First-principles data

Calculations on strontium metavanadate (#60) (no spin) with r2SCAN meta-GGA yield a calculated direct band gap of 1.76 eV.
With r2SCAN meta-GGA, we obtain for GaAlO₃ (#148) a calculated direct band gap of 5.13 eV. In experiments on GaAlO3 (alloy, R-3c), the band gap is 6.45 eV (film, XPS energy-loss onset).
With HSE06 hybrid DFT, we obtain for Cd5SeS4 (I-4) a calculated direct band gap of 2.00 eV.
With HSE06 hybrid DFT, we obtain for In₃AlSb₄ (#215) a calculated direct band gap of 0.85 eV.
Calculations on KTbO2 (P63/mmc) with HSE06 hybrid DFT (remark: 4f levels left out) yield a calculated direct band gap of 5.69 eV and a calculated band gap in the presence of spin-orbit coupling of 5.55 eV.
Calculations on Ba3SiO5 (I4/mcm) with HSE06 hybrid DFT yield a calculated direct band gap of 5.07 eV, a calculated band gap in the presence of spin-orbit coupling of 5.01 eV, a density of 5.76 g cm⁻³ and a ΔE vs. competing phases of -1 meV per atom.
With r2SCAN+rVV10, we obtain for chalcopyrite copper aluminum disulfide a calculated direct band gap of 2.23 eV. Experimentally, it has a band gap of 3.5 eV (optical absorption and thermoreflectance).
Calculations on delafossite LaCuO₂ with HSE06 hybrid DFT yield a calculated direct band gap of 3.94 eV.
Calculations on PrTa₃O₉ (#11) with HSE06 hybrid DFT (remark: 4f levels left out) yield a calculated direct band gap of 4.92 eV.
Calculations on elpasolite K₂NaScF₆ with HSE06 hybrid DFT yield a calculated direct band gap of 9.32 eV.
With r2SCAN+rVV10, we obtain for Li₂ZrTeO₆ (#146) a calculated direct band gap of 4.12 eV.
With HSE06 hybrid DFT, we obtain for TeSe₂ (#164) a calculated direct band gap of 0.33 eV.
Calculations on ZnBeSi₂N₄ (#82) with HSE06 hybrid DFT yield a calculated direct band gap of 4.97 eV.
With HSE06 hybrid DFT, we obtain for gallium(I) bromide (#63) a calculated direct band gap of 1.95 eV.
Calculations on β-platinum dioxide with r2SCANh yield a calculated direct band gap of 1.81 eV, a density of 11.88 g cm⁻³ and a ΔE vs. competing phases of -173 meV per atom. In the lab, PtO2 (P-3m1) shows a density of 10.2 g/cm³.
Calculations on BaSrHfZrO₆ (#216) with r2SCAN+rVV10 yield a calculated direct band gap of 4.02 eV.